Computed values

With r2SCAN+rVV10, we obtain for orthorhombic HgDyCsTe₃(100) surface (Cmcm, #63) (against: water) (remark: a learned potential puts a cut that couldn't be used 0.06 J/m² lower; 4f levels left out) a semilocal IP of 4.37 eV and a semilocal electron affinity χ = E_vac − EC of 3.08 eV.
Calculations on orthorhombic ordered In₀.₅GaAl₀.₅O₃ (Pna2₁, #33) with DFT-r2SCAN yield a ΔEf of -2.30 eV atom⁻¹.
Calculations on monoclinic SrAs₂ (P2₁/m, #11) with r2SCAN+rVV10 yield a density ρ of 5.16 g/cm³, a formation energy with respect to competing phases of 23 meV atom⁻¹, a cohesive energy Ec of 3.60 eV atom⁻¹ and a total DOS at the Fermi energy of 0.06 per eV per atom.
With DFT-r2SCAN, we obtain for the (113) surface of Pd2Cu13 (P-1) a surface energy per unit area of 1.53 J m-2.
Calculations on monoclinic GaNi₃Mn (C2/c, #15) (face: (1 5 -1)) with r2SCAN, with faces that a learned potential relaxed and DFT didn't yield an energy of formation of a 5 nm nanocrystal based on surface slabs optimised with an ML potential instead of DFT of -0.090 eV atom⁻¹.
With DFT-r2SCAN, we obtain for Heusler InAg₂Dy a modulus of rigidity (G) of 29 GPa and a modulus of elasticity in tension of 77 GPa.
With DFT-r2SCAN, we obtain for tetragonal Ir₂DySi₂ (I4/mmm, #139) a modulus of rigidity (G) of 116 GPa and a modulus of elasticity in tension of 289 GPa.
With r2SCAN+U, we obtain for triclinic W₂NiLi₂O₈ (P-1, #2) a site magnetic moment (max.) of 1.71 μB, a saturation magnetization of 0.00 T and a min(E_non-FM) − EFM of -4 meV per magnetic atom. Experiment gives it an ordered moment of 1.8 μB (triclinic, for Ni, 1.5 K, neutron powder diffraction).